crystal	symmetry	case	theory	remark	result	expt.
Pb$_2$CdSe$_3$	P$\bar{3}$m1	-	rMS-RPBEl	-	calculated minimum direct energy gap 0.692 eV	-
TiLa$_2$MgO$_6$	C2/m	-	r2SCAN+D3(BJ)	-	atomic volume 12.0 Å³ per atom	TiLa2MgO6 (P21/c): volume = 12.10 Å³/atom (diffraction)
Sb$_3$Se$_2$	R$\bar{3}$m	lattice fixed to that of Sb$_3$Te$_2$	DFT (PBEsol)	doubtful: a control may not isolate what it is meant to, or may not be quite as described; without LO-TO splitting	top zone-centre optical mode 167 cm⁻¹	-
V$_3$Ta$_2$	Fmmm	-	DFT (PBEsol)	without LO-TO splitting	top zone-centre optical mode 248 cm⁻¹	-
SiO2	P1	-	DFT (PBEsol)	-	heat of formation -2.82 eV atom⁻¹	SiO2 (P3121): formation enthalpy = -910.9 kJ/mol (298 K, Kubaschewski thermochemical tables)
PbSrBa$_2$Te$_2$S$_2$	P2/m	-	r2SCAN meta-GGA	-	mean electronic dielectric constant ε$_∞$ 6.336; isotropically averaged refractive index n(λ → ∞) 2.517	-
MnPtBr6	R-3	-	DFT (PBEsol)	not the ground state	elastic-constant Debye temperature T$_D$ 194.2 K	-
InZnAgS$_3$	Cm	-	HISS+SOC	-	atomic volume 22.7 Å³ per atom	-
CsKAg2ZrS4	P2	-	DD-RSH-CAM	-	calculated minimum direct energy gap 4.416 eV	-
InK$_2$Cl$_5$	C2	-	r2SCAN meta-GGA	-	conduction-band effective mass 0.73 mₑ	-
AlNi$_4$Co$_2$Ge$_5$	I4/mmm	-	DFT (PBEsol)	-	heat of formation -0.21 eV atom⁻¹	-
GeSi$_2$	Imma	biaxial ε$_∥$ = -2%, (001) plane	HSE06 hybrid DFT	-	calculated minimum direct energy gap 1.564 eV	-
ordered In$_{0.5}$Ga$_{0.375}$Al$_{0.125}$P	P$\bar{4}$m2	-	PET-OMat-S (machine-learned potential)	without LO-TO splitting	top zone-centre optical mode 421 cm⁻¹	-
ScK$_2$CsP$_2$O$_8$	P$\bar{3}$m1	-1.2% uniaxial strain parallel to [11$\bar{2}$0]	r2SCAN meta-GGA	-	static dielectric constant ε$_0$ 9.2	-
In2Ga2AlP5	R3m	-	r2SCAN meta-GGA	without LO-TO splitting	top zone-centre optical mode 446 cm⁻¹	-
Al$_3$GaGd	Fmm2	-	DFT (PBEsol)	-	atomic volume 19.2 Å³ per atom	-
Cd3IrAu2	P4/mmm	-	HSE06 hybrid DFT	-	heat of formation -0.07 eV atom⁻¹	-
ordered Ba$_{0.5}$Ca$_{0.5}$As$_6$	Pm	-	PET-OMat-S (machine-learned potential)	-	wavenumber of the lowest-lying optical phonon at the Brillouin zone centre (negative if imaginary) -29.29 cm⁻¹	-
AlZn$_2$BaGe	Fmm2	-	HSE06 hybrid DFT	-	calculated energy gap 0.00 eV	-
PuCl$_3$ (plutonium trichloride)	P6$_3$/m	biaxial ε$_∥$ = +1.5%, (0001) plane	BLYP+U	-	max. atomic spin moment m$_s$ 5.121 μB	-
TaVCN	P31m	-	HSE06 hybrid DFT	doubtful: it includes the strain energy of another functional's geometry	heat of formation -0.69 eV atom⁻¹	-
AuCaBaSb	F$\bar{4}$3m	-	WC	-	C$_{44}$ 8.89 GPa; VRH Poisson's ratio 0.350; longitudinal sound speed in the polycrystalline material 2.995 km/s; transverse wave speed c$_T$ in a polycrystalline solid 1.440 km/s; elastic-constant Debye temperature T$_D$ 155.6 K	-
CuCdSr$_4$P$_2$As$_2$	Pm	-	SevenNet-l3i5 (machine-learned potential)	-	atomic volume 29.0 Å³ per atom	-
NiZrHfS$_4$	Cm	biaxial ε$_∥$ = +2%, (001) plane	DFT (PBEsol)	doubtful: the gap is so narrow that the bands may be crossed or inverted	calculated minimum direct energy gap 0.078 eV	-